{"formula": "MoSSe", "sg": "P6₃mc, no. 186", "case": "+2.25% biaxial strain in (0001), no Poisson relaxation", "xc": "PBE+D3(BJ)", "E(ε) − E(0) [meV per atom]": 13.62, "half-trace of the in-plane stress tensor (compression negative) [GPa]": 5.242}
{"formula": "PdNiSi2", "sg": "Pmm2", "xc": "DFT (PBEsol)", "heat of formation [eV/atom]": -0.5}
{"formula": "NaLaZr2O6", "sg": "P4/mmm", "case": "at 9 GPa", "xc": "DFT (PBE)", "mass per unit volume [g/cm3]": 5.476}
{"formula": "HfTaC2", "sg": "P4/mmm", "xc": "PET-OMat-S (machine-learned potential)", "remark": "without LO-TO splitting", "highest phonon wavenumber at q = 0 (without LO–TO splitting) [1/cm]": 625}
{"formula": "GaAlN2", "sg": "P3m1", "case": "P3m1 order with 50% unlike pairs", "xc": "MACE-MPA-0 (machine-learned potential)", "energy difference ΔE with respect to the P3m1 arrangement having 33% dissimilar-atom pairs [meV per atom]": 1.445}
{"formula": "Sn₃GeSi₃", "sg": "Cm, no. 8", "xc": "r2SCAN meta-GGA", "lattice parameter a [Å]": 13.83, "unit-cell parameter b [Å]": 4.202, "cell length c [Å]": 12.72, "mass per unit volume [g/cm3]": 4.633, "avg. NN distance rNN [Å]": 2.479, "conventional unit cell angle β [°]": 95.75}
{"formula": "InGaAsSb", "sg": "R3m, no. 160", "xc": "DFT-LDA", "bulk elastic modulus [GPa]": 58}
{"formula": "ordered Sn₀.₅Si₀.₅O₂", "sg": "C222₁, no. 20", "xc": "MACE-MPA-0 (machine-learned potential)", "Hill shear modulus [GPa]": 19.84, "isotropic Young's modulus in the Voigt–Reuss–Hill (VRH) scheme [GPa]": 44.30}
{"formula": "ordered MoSe₀.₅S₁.₅", "case": "ultrathin sheet, strained -1.6% along both in-plane axes", "xc": "DFT-LDA", "avg. NN distance rNN [Å]": 2.384, "thickness between the outermost atoms [Å]": 3.290, "d_min(Mo–first shell) [Å]": 2.360, "largest Mo–ligand distance in the first coordination shell [Å]": 2.490}
{"formula": "RbCuAlN2", "sg": "P-4m2", "case": "-0.5% biaxial strain in the (001) plane", "xc": "DFT (PBE)", "volume per atom [Å^3/atom]": 17}
{"formula": "titanium tungsten oxide (TiWO₅)", "sg": "I4mm, no. 107", "xc": "B3LYP", "calculated lowest direct bandgap [eV]": 2.219}
{"formula": "α-Li₂O", "case": "-2% (111) biaxial strain", "xc": "rigid-ion Morse (force field)", "lowest q = 0 optical phonon frequency ν_opt (minus sign if imaginary) [1/cm]": 504.1}
{"formula": "Ag-Cu-Al compound AgCu₄Al₅", "sg": "C2/m, no. 12", "xc": "DFT-LDA", "density of states within about 0.2 eV of the Fermi energy [states/eV per atom]": 0.222}
{"formula": "lead tungsten sulfide (Pb₃WS₆)", "sg": "Fm3̄m, no. 225", "xc": "DFT (PBE)", "mass per unit volume [g/cm3]": 6.290, "avg. NN distance rNN [Å]": 2.643, "lattice parameter a [Å]": 10.18, "mean radius of the first coordination shell around the lead site [Å]": 3.428}
{"formula": "YInSe₂Cl₂", "case": "ultrathin sheet", "xc": "HSE06@PBE", "calculated lowest direct bandgap [eV]": 3.379}
{"formula": "ordered Hf₀.₅Ti₀.₅Cl₄", "sg": "P2, no. 3", "xc": "DFT-LDA", "calculated band-gap energy [eV]": 2.3}
{"formula": "Mn-Fe-Pt-Ni compound MnFePtNi₉", "sg": "P4mm, no. 99", "case": "-2.4% biaxial strain in (110), no Poisson relaxation", "xc": "DFT (PBE)", "magnetic moment [μ_B/atom]": 0.9}
{"formula": "ordered W₀.₅Mo₀.₅Te₂", "case": "ultrathin sheet, strained -1.2% along both in-plane axes", "xc": "revTPSS", "electron affinity χ [eV]": 3.6}
{"formula": "Bi3Sb", "sg": "R3m", "case": "+1.5% biaxial strain in the (0001) plane", "xc": "PBEsol+D3(BJ)", "lowest q = 0 optical phonon frequency ν_opt (minus sign if imaginary) [1/cm]": 56.10}
{"formula": "rock-salt CaTe", "case": "+2% strain along the [001] axis, no transverse cell relaxation", "xc": "HSE06@PBE", "calculated band-gap energy [eV]": 2.4, "experimental value": "unstrained CaTe (Fm-3m): optical gap 4.1 eV"}
{"formula": "copper cadmium indium oxide (CuCdInO₃)", "sg": "P3m1, no. 156", "xc": "WC", "remark": "doubtful: it includes the strain energy of another functional's geometry", "heat of formation [eV/atom]": -0.9}
{"formula": "Hf-Zr-W-Mo compound HfZrW₂Mo₂", "sg": "Imm2, no. 44", "xc": "rev-vdW-DF2", "remark": "doubtful: it includes the strain energy of another functional's geometry", "heat of formation [eV/atom]": -0.1}
{"formula": "yttrium scandium indium nitride (Y₂ScInN₄)", "sg": "P2/m, no. 10", "case": "-1.6% (001) biaxial strain", "xc": "DFT (PBEsol)", "remark": "doubtful", "average high-frequency dielectric constant": 10.26, "zero-frequency electronic refractive index (directional average)": 3.203}
{"formula": "GaAl₃B₂P₆", "sg": "Cm, no. 8", "case": "-1.5% (100) biaxial strain", "xc": "HSE06@PBE", "calculated lowest direct bandgap [eV]": 1.412}